Calculated properties

SevenNet-0 (machine-learned potential) predicts that rhombohedral Ti$_{2}$Ta$_{3}$ in No. 166 has a single-crystal elastic constant C44 of 9.54 GPa, a polycrystalline Poisson's ratio ν (Hill average) of 0.471, a v$_{L}$ (polycrystal) of 3.694 km/s, an isotropic aggregate V$_{S}$ of 0.861 km/s and an elastic Debye temperature θ$_{D}$ of 112.0 K.
HSE06 gives tetragonal TiVRu$_{2}$Si$_{4}$ in No. 123 a lowest optical-branch frequency at the BZ center (negative for an imaginary mode) of -54.49 cm-1.
HSE06 gives trigonal In$_{3}$PSb$_{2}$ in No. 156 an elastic Debye temperature θ$_{D}$ of 229.3 K.
PET-OMat-S+D3(BJ) (machine-learned potential) gives Sr2PtSe in R-3m a cell volume per atom of 29 Å³ per atom.
r2SCAN predicts that cubic Ti$_{6}$Al$_{2}$N in No. 225 has a lattice constant a of 8.161 Å, a density ρ of 4.340 g/cm3 and a mean nearest-neighbour (NN) spacing of 2.264 Å.
HSE06 predicts that wurtzite InN in No. 186 (uniaxial strain ε = +3% along [1$\bar{1}$00]) has a theoretical lowest direct band-gap energy E$_{dir}$ of 0.590 eV. In the lab, unstrained InN (P63mc) shows a band gap of 0.7 eV (approximate).
LDA gives tetragonal B$_{3}$N$_{2}$P in No. 119 (at 3 gigapascals) a cell volume per atom of 7 Å³ per atom.
PBEsol gives tetragonal Cu$_{3}$SbSe$_{4}$ in No. 121 an E$_{f}$ of -0.2 eV per atom. Measurements on it find a formation enthalpy of -178.6 kJ/mol (powder, 298 K, EMF).
r2SCAN gives CaGeSeO6 in P312 a lattice constant a of 4.871 Å, a unit-cell parameter c of 5.080 Å, a density ρ of 4.576 g/cm3 and a mean nearest-neighbour (NN) spacing of 1.876 Å.
HSE06 gives orthorhombic NbVRh$_{4}$Sn$_{2}$ in No. 65 (remark: not the ground state) a DOS near E$_{F}$ (about ±0.4 eV) of 0.282 states/eV per atom, a spin polarisation of the electronic states near the Fermi level of 3.87 %, a polycrystalline shear modulus in the Voigt-Reuss-Hill approximation of 95.83 GPa, an E$_{VRH}$ of 249.6 GPa, an ω$_{max}$(Γ) of the simulation cell of 265.7 cm-1 and a maximum site-projected spin moment of 2.096 Bohr magnetons.
PET-MAD-S 1.6 (machine-learned potential) predicts that LaRh2Zn3 in P6/mmm (+2% uniaxial strain along [1-100]) (remark: without LO-TO splitting) has a highest optical phonon frequency at Γ of 237 cm-1.
r2SCAN gives tetragonal MgTaN$_{2}$ in No. 123 a DOS near E$_{F}$ (about ±0.2 eV) of 0.174 states/eV per atom, a mean magnitude of the group velocity on the Fermi surface of 9.637 10⁵ m/s, a directionally averaged bare plasma frequency of 6.808 eV, a Drude ħω_p (ab-plane component) of 6.957 eV, a c-axis unscreened plasma energy of 6.499 eV and an orientationally averaged ρλ figure of merit of 11.06 10⁻¹⁶ Ω m².
vdW-DF3-opt2 predicts that hexagonal CsScS$_{2}$ in No. 194 (uniaxial strain ε = -4.5% along [1$\bar{1}$00]) has a cell volume per atom of 25 Å³ per atom.
HSE06+D3(BJ) predicts that trigonal TiSn$_{3}$S$_{3}$Se$_{5}$ in No. 156 (uniaxial strain ε = -0.8% along [1$\bar{1}$00]) (remark: doubtful: the cells may differ in a second way, such as a distortion that only some of them made, so their differences needn't come from the stated change) has a theoretical band gap of 1.0 eV.
PBEsol predicts that tetragonal YLuV$_{2}$O$_{8}$ in No. 82 has an E$_{f}$ of -3.0 eV per atom.
r2SCAN gives Mg2Zn3O5 in I4/mmm a cell volume per atom of 10 Å³ per atom.
r2SCAN gives tetragonal Ba$_{2}$MgS$_{2}$Br$_{2}$ in No. 139 a m$_{e}$* of 0.76 m₀.
SevenNet-l3i5 (machine-learned potential) predicts that rhombohedral Nb$_{2}$Ti$_{3}$Mn in No. 166 (remark: doubtful: it relaxed to a cell whose proportions differ from the given one's by over 8%) has an E$_{f}$ of -0.1 eV per atom.
r2SCAN+rVV10 gives rhombohedral ordered MoS$_{0.5}$Se$_{0.5}$Te in No. 160 (-2.4% isotropic strain within the (0001) plane) a lattice constant a of 3.309 Å, a unit-cell parameter c of 40.64 Å, a density ρ of 7.216 g/cm3, a mean nearest-neighbour (NN) spacing of 2.544 Å, a smallest first-neighbour distance of selenium of 2.517 Å and a longest Se bond length in the first coordination shell of 2.517 Å.
rVV10 predicts that trigonal ordered ZrS$_{0.5}$Se$_{0.5}$Te in No. 156 (remark: without LO-TO splitting) has a highest optical phonon frequency at Γ of 292 cm-1.
HSE06 predicts that K2NaIrF6 in Fm-3m has a cell volume per atom of 15 Å³ per atom.
r2SCAN-L gives trigonal VMoN$_{2}$ in No. 149 a DOS near E$_{F}$ (about ±0.4 eV) of 0.493 states/eV per atom.
r2SCAN+D3(BJ) predicts that triclinic I$_{8}$BrCl$_{3}$ in No. 1 (biaxially strained by -2.25% in the (100) plane, cell otherwise fixed) has a mean nearest-neighbour (NN) spacing of 2.658 Å, a smallest first-neighbour distance of iodine of 2.402 Å and a longest I bond length in the first coordination shell of 3.565 Å.
r2SCAN+rVV10 gives SrBi2S4 in R-3m a m$_{e}$* of 0.31 m₀.